crystal, symmetry, case, method, remark, result, measured
rhombohedral AsS2, R-3m, -, HSE06+D3(BJ), -, density of electronic states g(E) within roughly 0.2 eV on either side of the Fermi level 0.444 states/eV per atom, -
orthorhombic Ag2HgGeS2Se2, Fmm2, -, GW (G0W0@r2SCAN), -, calculated min. direct gap 0.691 eV, -
rhombohedral CoAgSn6, R-3, -, HSE06 hybrid DFT, -, atomic volume 24 Å3/atom, -
cubic Rb2CoF6, Fm-3m, uniaxial strain ∥ [001]: -2.4%, r2SCAN+rVV10, -, atomic volume 16 Å3/atom, unstrained Rb2CoF6 (Fm-3m): volume = 16.82 Å³/atom (diffraction)
ScBiS3, R3c, +2% biaxial strain in the (0001) plane, PET-OMAD-S (machine-learned potential), -, atomic volume 24 Å3/atom, -
monoclinic Mo3TaSe4Te4, Pm, -, rev-vdW-DF2, -, density of electronic states g(E) within roughly 0.4 eV on either side of the Fermi level 0.396 states/eV per atom, -
tetragonal Ba2UCrO6, P4/mmm, "P4/mmm ordering, 33% unlike pairs", DFT (PBEsol), -, magnetic moment 0.4 μB/atom, -
rhombohedral PtCoNi2Si8, R-3m, 6 GPa, PET-OMat-S (machine-learned potential), -, atomic volume 13 Å3/atom, -
orthorhombic HfZr2CoNi2Al3, Amm2, +1% (001) biaxial strain, PBEsol+DMFT, -, long-time d-shell moment in the paramagnet (maximum over sites) 0.126 μB; instantaneous d-shell moment (maximum over sites) 1.356 μB; quasiparticle mass enhancement 1.122, -
trigonal CaSn2Te3, P-3m1, -1% (0001) biaxial strain, r2SCAN meta-GGA, -, atomic volume 33 Å3/atom, -
cubic Ti3Te, Pm-3n, uniaxial strain ∥ [001]: +2%, PET-MAD-S 1.6 (machine-learned potential), -, strain-induced change in total energy 3.920 meV/atom; longitudinal stress in uniaxial tension (+) or compression (−) 3.572 GPa, -
β-dichromium nitride, P-31m, +3% axial strain along [1-100] at fixed cross-section, LAK, -, density of electronic states g(E) within roughly 0.2 eV on either side of the Fermi level 0.983 states/eV per atom, -
monoclinic Na4GaCl5, C2/m, -, r2SCAN meta-GGA, -, formation energy per atom -1.8 eV/atom, -
orthorhombic Fe4PtPdNi2, Cmmm, -, DFT-LDA, -, density of electronic states g(E) within roughly 0.2 eV on either side of the Fermi level 0.674 states/eV per atom; degree of spin polarisation around EF -28.02 %; Hill shear modulus 105.2 GPa; Young's modulus (Voigt–Reuss–Hill average) 274.8 GPa; maximum atom-resolved spin moment 2.606 μB; local orbital moment on the most magnetic species 0.058 μB, -
rhombohedral TcAgF6, R-3, -, SCAN+rVV10, doubtful: it includes the strain energy of another functional's geometry, formation energy per atom -1.9 eV/atom, -
tetragonal Fe7Pt9, I4/mmm, -, HSE06 hybrid DFT, not the ground state, calculated Eg 0.0 eV, -
monoclinic Al3BNP3, Cm, "under biaxial strain of +2% in the (010) plane, other dimensions fixed", mBEEF, -, onset of the high-absorption region (α ≥ 10/μm) 2.872 eV; reflectivity at 589 nm 26.93 %; index of refraction n for 589 nm light 3.152; k at 589 nm 0.120; index of refraction n for 193 nm light 2.171; k at 193 nm 2.615, -
Zn3STe2, Imm2, -, r2SCAN meta-GGA, -, atomic volume 25 Å3/atom, -
CaLaGeSn, Amm2, -, AM05, doubtful: it includes the strain energy of another functional's geometry, formation energy per atom -0.7 eV/atom, -
W2MoSe6, P-6m2, +0.75% biaxial strain in the (0001) plane, PET-MAD-S 1.6+D3(BJ) (machine-learned potential), -, strain-induced change in total energy 1.524 meV/atom; mean biaxial stress (tension positive) 1.508 GPa, -
YScAl4N6, Pm, "+2.4% uniaxial strain along [001], other dimensions held", DFT (PBEsol), -, harmonic average of the effective mass of holes over crystal directions 0.455 mₑ; strain-induced change in total energy 8.303 meV/atom; longitudinal stress in uniaxial tension (+) or compression (−) 11.06 GPa, -
tetragonal tellurium tetraiodide, I41/amd, uniaxial strain ∥ [001]: +2.25%, DFT-LDA, doubtful, harmonic average of the effective mass of holes over crystal directions 1.340 mₑ, -
monoclinic C10H8I2N2Pt, C2/c, 1.5 GPa, HSE06+D3, -, cell length a 16.92 angstrom; cell parameter along the b axis 9.628 angstrom; unit-cell parameter c 7.238 angstrom; crystal density 3.641 g cm⁻³; mean nearest-neighbour distance 1.298 angstrom; shortest bond length from C to its first coordination sphere 1.080 angstrom, -
tetragonal In2GaTe2S, P4mm, 3 GPa, DFT-LDA, -, atomic volume 25 Å3/atom, -